## delafossite ScCuO₂ [R3̄m], +1.5% biaxial strain in the (11-20) plane, other dimensions held
hybrid DFT (HSE06) results
lowest optical phonon at the zone centre (negative if imaginary): 139.1 cm⁻¹

## rubidium hydrogen selenide [P2₁/m]
DFT-PBEsol results
theoretical smallest direct gap: 2.517 eV

## Ir₂Cu intermetallic [I4/mmm]
DFT (r2SCAN) results
density of states within about 0.2 eV of the Fermi level: 0.903 states/eV per atom
mean Fermi velocity: 3.889 10⁵ m/s
Drude plasma energy (mean over directions): 5.890 eV
Drude plasma energy (in the basal plane): 5.848 eV
Drude plasma energy (along c): 5.974 eV
resistivity times mean free path, ρλ (mean over directions): 7.371 10⁻¹⁶ Ω m²

## Al5 As4 In2 Sb3 [R3m]
DFT (r2SCAN) results
energy of formation: -0.4 eV/atom

## sulfur [C222₁], +1.5% biaxial strain in the (001) plane
PET-OMAD-S+D3(BJ) (machine-learned potential) results
energy relative to the unstrained cell: 0.977 meV/atom
mean in-plane stress, positive in tension: 0.486 GPa

## Ni₂CuGa₃ intermetallic [P3̄m1]
DFT (LDA) results
energy of formation: -0.3 eV/atom

## Ga2Al2B3As7 [I-4m2]
DFT-PBEsol results
lowest optical phonon at the zone centre (negative if imaginary): 53.29 cm⁻¹

## sodium lanthanum selenide (NaLaSe₂) [P3̄m1]
evGW@r2SCAN results
theoretical band gap: 3.8 eV

## ZrPtZn intermetallic [P6̄2m]
hybrid DFT (HSE06) results
volume: 17 Å³/atom

## rubidium silver zirconium fluoride (RbAgZrF₆) [P312]
PET-MAD-S 1.6 (machine-learned potential) results
shear modulus (Hill average): 6.74 GPa
Young's modulus (Hill average): 18.45 GPa
elastic constant C11: 40.25 GPa
elastic constant C12: 31.46 GPa
elastic constant C13: 16.52 GPa
elastic constant C33: 22.98 GPa

## Au2AgIn [P4/mmm]
PET-OMAD-S (machine-learned potential) results
remark: without LO-TO splitting
top optical phonon: 145 cm-1

## LaPt₅Al₂ intermetallic [I4/mmm]
PET-OMat-S (machine-learned potential) results
shear modulus (Hill average): 48.60 GPa
Young's modulus (Hill average): 131.6 GPa
elastic constant C11: 213.7 GPa
elastic constant C12: 122.0 GPa
elastic constant C13: 121.5 GPa
elastic constant C33: 194.1 GPa

## LaCoP [I41md], +0.8% biaxial strain in the (001) plane
hybrid DFT (HSE06) results
volume: 19 Å³/atom

## In2Ga2AsSb3 [Cm], at 3 GPa
PET-MAD-S 1.6 (machine-learned potential) results
lowest optical phonon at the zone centre (negative if imaginary): 37.98 cm⁻¹

## K2Li4PSb [Pmm2]
DFT-PBEsol results
remark: without LO-TO splitting
top optical phonon: 450 cm-1

## C2 Si1 V1 W2 [Cm]
SevenNet-l3i5 (machine-learned potential) results
shear modulus (Hill average): 70.05 GPa
Young's modulus (Hill average): 187.3 GPa
Poisson's ratio (Hill average): 0.337
longitudinal speed of sound in a polycrystal: 5.016 km/s
transverse speed of sound in a polycrystal: 2.486 km/s
elastic Debye temperature: 368.1 K

## hafnium platinum silicide (HfPtSi) [Pnma]
PET-OMAD-S (machine-learned potential) results
volume: 16 Å³/atom
experimental value: volume = 15.91 Å³/atom (diffraction)

## Pd2CuSn4 [R-3m]
DFT-PBEsol results
energy of formation: -0.3 eV/atom

## Zr2Ta3Ir [R-3m]
DFT (r2SCAN) results
energy of formation: -0.4 eV/atom

## Pb1 Pt1 S3 Se1 [C2/m]
PET-OMAD-S (machine-learned potential) results
lowest optical phonon at the zone centre (negative if imaginary): 41.79 cm⁻¹
mean lattice thermal conductivity at 300 K: 4.933 W/(m K)
mean lattice thermal conductivity at 300 K with a single isotope of each element: 4.973 W/(m K)

## sphalerite-type cadmium selenide, +2.4% biaxial strain in the (110) plane
hybrid DFT (HSE06) results
theoretical band gap: 1.3 eV
experimental value: unstrained CdSe (sphalerite, F-43m): band gap = 1.7 eV (300 K, direct)

## ScZrP [P4/nmm]
DFT (r2SCAN) results
theoretical band gap: 0.0 eV

## rock-salt zirconium nitride [Fm3̄m], -0.8% biaxial strain in the (111) plane
r2SCAN-L results
theoretical band gap: 0.0 eV
experimental value: unstrained ZrN (NaCl type, Fm-3m): band gap = 0 eV (a metal, no gap)

## Sb1 Se3 Si1 [R3̄]
rVV10 results
lowest optical phonon at the zone centre (negative if imaginary): 35.81 cm⁻¹